{"compound": "scheelite-type O₄RbTc", "space_group": "I4₁/a", "experimental value": "a = 5.758, c = 13.54 Å (diffraction)", "method": "PBEsol", "lattice parameter a [Å]": 5.821, "cell length c [Å]": 13.10, "crystallographic density Dx [g/cm³]": 3.703, "nearest-neighbor distance averaged over all atoms [Å]": 1.912, "minimum nearest-neighbour distance [Å]": 1.712}
{"compound": "O₂Ti(B)", "system": "(001)-oriented surface, 12.5 Å thin film", "experimental value": "bulk TiO2 (anatase, I41/amd): smallest direct gap = 3.5 eV", "method": "HSE06", "calculated direct band gap [eV]": 4.354}
{"compound": "zinc-blende AlN", "system": "O substituting for N (O_N), 1 in every 27 substituted", "method": "PBEsol", "lattice parameter a [Å]": 4.376, "mean dopant–neighbour distance over the 4 closest atoms [Å]": 1.962, "lattice volume change on a per-atom basis [%]": -0.113}
{"compound": "SZn", "system": "thin (110)-oriented layer, ca. 10 Å thick, outermost sulfur exchanged for oxygen", "method": "PBEsol", "ionization energy [eV]": 5.5}
{"compound": "hexagonal Cu₄Pb₂Zr₃", "space_group": "P6̄2m", "method": "SevenNet-l3i5 (machine-learned potential)", "V/N [Å³ per atom]": 19}
{"compound": "clinocervantite (O₂Sb)", "system": "(100)-oriented surface, 8.7 Å thin film", "method": "r²SCAN", "surface energy per unit area [J m-2]": 1.6}
{"compound": "monoclinic Ge₂O₆Ti (001) surface", "space_group": "C2", "system": "17.3 Å thin film", "method": "MACE-MPA-0 (machine-learned potential)", "surface energy per unit area [J m-2]": 0.4}
{"compound": "cubic Fe", "space_group": "Fm3̄m", "method": "PBE", "remark": "doubtful", "DOS near EF (about ±0.2 eV) [states/eV per atom]": 1.606, "average Fermi velocity [10⁵ m/s]": 3.768}